Compound & Symmetry & Case & Theory & Remark & Result & experimental value \\
\hline
Li3CeSb2 & P-3m1 & (10-10) surface, 3.9 Å film & DFT-r2SCAN & - & highest spin magnetic moment among all atomic sites 1.035 Bohr magnetons & - \\
KO$_{3}$I & No. 11 & (100) surface plane, d$_{slab}$ = 8.3 Å & WC & - & theoretical minimum vertical band gap 3.634 eV & bulk KO3I (P1): optical gap = 4.02 eV (single crystal, 298 K, optical absorption edge) \\
Ca2Ni2GaC & Immm & - & DFT-HSE06 & - & theoretical energy gap 0.00 eV & - \\
TiClI$_{2}$ & No. 63 & neutral V$_{\mathrm{Cl}}$, 32-atom simulation cell, with respect to the elemental phases & MACE-MPA-0+D3(BJ) (machine-learned potential) & - & ΔE$_{f}$ 3.34 eV & - \\
SnTeS$_{4}$ & No. 31 & Ga$_{\mathrm{Te}}$, 1 of 4 replaced & r²SCAN+D3(BJ) & doubtful: the moment doesn't fit the electron count, so bands are partly filled on this k-mesh & total magnetic moment per cell 0.537 Bohr magnetons; highest spin magnetic moment among all atomic sites 0.061 Bohr magnetons & - \\
ordered Mg$_{0.625}$Zn$_{0.375}$O & No. 156 & Ca$_{\mathrm{Mg}}$ (site 1 of 5), 1 of 15 replaced & HSEsol & - & theoretical width of the largest electronic gap close to E$_{F}$ 3.333 eV; theoretical E$_{LUMO}$ − E$_{HOMO}$ 3.333 eV & - \\
sodium bismuth titanate & No. 99 & - & DD-r²SCANH & - & theoretical width of the largest electronic gap close to E$_{F}$ 4.453 eV; theoretical E$_{LUMO}$ − E$_{HOMO}$ 4.453 eV & Bi0.5Na0.5TiO3 (rhombohedral perovskite, R3c): band gap = 3.07 eV (powder, UV-vis absorption) \\
L12 Rh$_{3}$Ti & - & - & SCAN & - & average DOS within approximately ±0.4 eV of the Fermi level 0.849 states/eV per atom & - \\